Task: estimate the PBE result for Li3Cu (Pm-3m).
Answer: longitudinal sound velocity v$_{l}$ (polycrystalline) 4.323 km s⁻¹, transverse wave speed c$_{T}$ in a polycrystalline solid 2.285 km s⁻¹ and elastic-constant Debye temperature T$_{D}$ 305.6 K

Q: What does PBE give for $\mathrm{As_{O}}$ (next to 2 Ti) in tetragonal Ti$_{3}$SiO$_{8}$ (P$\bar{4}$m2) (on 1 of 16 sublattice sites)?
A: The net spin magnetic moment per cell is 1 μ_B and the largest atomic spin magnetic moment is 0.293 μ_B.

Task: estimate the rev-vdW-DF2 result for the (110) surface of SnSi2 (Imma) (3.9 Å film, hydrogen-capped).
Answer: EA 2.67 eV

Q: What does PBEsol give for neutral $\mathrm{V_{Ti}}$ (next to 10 Al and 2 Ti) in orthorhombic Ti$_{3}$Al$_{5}$ (Pmmm) (supercell size: 32 atoms)?
A: The DOS within ~0.4 eV of E$_{F}$ is 0.623 states/eV per atom.

Task: estimate the revPBE+D3 result for hexagonal GaP.
Answer: calculated band gap 1.41 eV
Experiment gives GaP (P63mc) a band gap of 2.19 eV (nanostructure, film, 10 K, photoluminescence excitation).

Q: What does PBE+D3(BJ) give for $\mathrm{As_{S}}$ (site 1 of 4) in trigonal ordered In$_{0.5}$Ga$_{0.5}$S$_{0.5}$Se$_{0.5}$ (P3m1) (25% As doping)?
A: The calculated E$_{LUMO}$ − E$_{HOMO}$ is 0.000 eV.

Task: estimate the PBE result for tetragonal BaPbSr$_{2}$Hf$_{4}$O$_{12}$ (P4/mmm) (remark: doubtful).
Answer: CBM effective mass 0.85 mₑ

Q: What does PBE give for the orthorhombic Sr$_{2}$PdO$_{3}$(1 0 0) surface (Immm) (d$_{slab}$ = 7.2 Å)?
A: The mean NN distance is 2.137 angstrom, the slab thickness between the outermost nuclei is 5.286 angstrom and the shortest interatomic distance is 2.026 angstrom.

Task: estimate the PBE result for rhombohedral Sn$_{2}$SbCl (R$\bar{3}$m).
Answer: cell parameter a 4.488 angstrom, unit-cell parameter c 21.10 angstrom, density 5.340 g/cc, mean NN distance 3.103 angstrom and average bond length from Cl to its 6 closest atoms 3.192 angstrom

Task: estimate the PBEsol result for Ga3As2Sb (Imm2).
Answer: cell parameter a 4.130 angstrom, unit-cell parameter b 12.37 angstrom, unit-cell parameter c 5.819 angstrom, density 5.372 g/cc, mean NN distance 2.490 angstrom and shortest interatomic distance 2.467 angstrom

Task: estimate the MACE-MPA-0+D3(BJ) (machine-learned potential) result for a freestanding sheet of monoclinic In$_{6}$Se$_{5}$S (Cm) (2 layers thick).
Answer: cleavage energy E$_{cl}$ 0.28 J/m^2

Task: estimate the PBEsol result for the chalcopyrite CdSnAs$_{2}$(1 1 0) surface (d$_{slab}$ = 8.7 Å).
Answer: surface formation energy 0.55 J/m^2